Simulation summary

crystal; space group; system; theory; V/N [Å³ per atom]; expt.
Ru2PtNi; P4/mmm; -; PBEsol; 13.1; -
NiCuAl; I4mm, No. 107; ε_biax = -1% in the (100) plane; PBEsol; 11.7; -
platinum; -; at a pressure of 15 GPa; PBE; 14.7; Pt (Fm-3m) at ambient pressure: volume = 15.09 Å³/atom (diffraction)
CsCl-type LiAg; -; -; LDA; 14.2; volume = 15.90 Å³/atom (diffraction)
fluorite titanium(IV) oxide; Fm-3m, No. 225; -; PET-OMat-S (machine-learned potential); 9.4; TiO2 (P42/mnm): volume = 10.40 Å³/atom (diffraction)
copper; P4132, No. 213; -; PBEsol; 11.7; Cu (Fm-3m): volume = 11.49 Å³/atom (180 K, diffraction)
CuBiF4; R-3m, No. 166; -; r²SCAN; 14.0; -
C14 ScFe2; P63/mmc; spins ferromagnetic; PBEsol; 13.3; ScFe2 (Fd-3m): volume = 14.53 Å³/atom (diffraction)
ordered W0.5Mo0.5N; Pmm2, No. 25; uniaxial [100] strain of -2%; PET-OMat-S (machine-learned potential); 10.2; -
InGaAl2N4; P-4m2; -; LDA; 11.6; -
Bi3TiAl2O9; P4/mmm; -; SevenNet-l3i5 (machine-learned potential); 11.4; -
ordered Sn0.3Si0.7; R3m, No. 160; uniaxial [11-20] strain of +1%; PBEsol; 24.1; -
rock-salt lead monotelluride; Fm-3m, No. 225; at a pressure of 3 GPa; RPBE; 34.0; PbTe (Fm-3m) at ambient pressure: volume = 33.61 Å³/atom (298 K, diffraction)
nickel monosilicide; P63/mmc, No. 194; starting prototype: wurtzite; RPBE; 16.1; NiSi (Pnma): volume = 12.09 Å³/atom (diffraction)
Cs2LiSbCl6; I4/mmm, No. 139; -; PBEsol; 28.1; -
Pt2AuAg; P2/m, No. 10; ε_biax = +1.5% in the (001) plane; PBE; 16.8; -
MoReS2Se2; Pm; +1.2% biaxial strain in the (001) plane; PBE+D3(BJ); 18.8; -
K2AuPCl6; Fm-3m, No. 225; -; PBE; 27.1; -
ordered Hg0.4Zn0.6S0.6Se0.4; R3m, No. 160; -; Stillinger-Weber (force field); 22.9; -
ordered Sn0.4Ge0.6Te; C2/m, No. 12; -; PBE; 29.2; -
Cs2HfPCl; P-6m2; -; r²SCAN; 40.0; -
zinc monoselenide; -; -; PBEsol; 22.4; volume = 22.55 Å³/atom (diffraction)
mercurous tellurite; Pma2, No. 28; at a pressure of 1 GPa; PBE+D3(BJ); 18.8; Hg2TeO3 (Pma2) at ambient pressure: volume = 19.69 Å³/atom (diffraction)
CaTe2; Pa-3, No. 205; -; PET-OMat-S+D3(BJ) (machine-learned potential); 34.7; -
boron monophosphide; P63/mmc, No. 194; -; GFN1-xTB (tight binding); 15.7; BP (F-43m): volume = 11.77 Å³/atom (diffraction)
MgInAlO4; R3m, No. 160; uniaxial [1-100] strain of -1%; SevenNet-0 (machine-learned potential); 11.5; -
ordered In0.5Ga0.5P0.5As0.5; P-4m2, No. 115; ε_biax = +1.5% in the (001) plane; PBEsol; 24.3; -
zinc-blende ZnS; F-43m, No. 216; -; r²SCAN; 19.4; volume = 20.51 Å³/atom (diffraction)
RuVO4; P21/c; -; PET-OMAD-S (machine-learned potential); 9.1; -
ordered Mg0.75Zn0.25O; P3m1, No. 156; -; PBE; 12.2; -
ordered Ga0.5In0.5As0.5Sb0.5; R3m, No. 160; at a pressure of 1 GPa; PET-OMat-S (machine-learned potential); 29.2; -
ordered Si0.5Sn0.5; Cm, No. 8; uniaxial [010] strain of -0.75%; LDA; 26.1; -